DFT results

[SevenNet-0 (machine-learned potential)] InTiF4 [P-43m] (remark: without LO-TO splitting): highest phonon wavenumber at q = 0 (without LO–TO splitting) = 559 cm-1
[r2SCAN] KF [Fm-3m], (001) surface, 16.3 Å film: EA = 0.37 eV
[r2SCAN] C14 Os2Zr, (10-10) slab, 13.4 Å film: computed VBM–CBM gap = 0.00 eV; vs measured: bulk Os2Zr (P63/mmc): band gap = 0 eV (a metal, no gap)
[LDA] CrAgTe2 [No. 160], (11-20) slab, 4.1 Å film: E_vac − EF = 5.04 eV
[r2SCAN] VFe2Co [P4/mmm], (110) surface, 8.1 Å film (remark: doubtful): E_vac − EF = 4.88 eV
[r2SCAN+rVV10] zinc-blende boron nitride, Zn dopant on a B site, 1/27 substitution (remark: doubtful: the moment doesn't fit the electron count, so bands are partly filled on this k-mesh): total spin moment per cell = 0.791 Bohr magnetons, maximum local spin moment = 0.075 Bohr magnetons
[revPBE] ordered Sn0.2Ge0.2Si0.6 [No. 160], point defect Sb(Sn) (site 2 of 2), 1 in 6 (remark: doubtful): near-Fermi-level density of states (DOS, window half-width ≈ 0.4 eV) = 0.149 states/eV per atom
[PBE] Ga2NAs [P3m1], (11-20) surface, 3.6 Å film: surface energy σ = 0.02 J m-2
[LDA (VWN)] WGeSi, (010)-oriented slab, about 8 Å thick ({001} on the underlying tetragonal axes), with Pt for the outermost Ge: near-Fermi-level density of states (DOS, window half-width ≈ 0.2 eV) = 0.686 states/eV per atom
[PBE] BiNaF2Cl2 [No. 99]: unit cell dimension a = 4.025 Å, c-axis lattice parameter = 6.788 Å
[rVV10] BiHg3SbS2Cl8 [No. 8]: hole effective mass mh* harmonically averaged over directions = 2.275 m_0, G_VRH = 10.32 GPa, Hill Young's modulus EH = 27.73 GPa, highest Gamma-point phonon wavenumber of the calculated cell = 318.7 cm-1, ΔH_mix relative to Hg3Bi2S2Cl8 (C2/m) and Hg3Sb2S2Cl8 (C2/m) = 0.126 meV atom⁻¹, isotropic Poisson ratio (VRH) = 0.344
[PBEsol] ordered Ba0.75Sr0.25 [No. 225]: formation energy from the elements = 0.00 eV atom⁻¹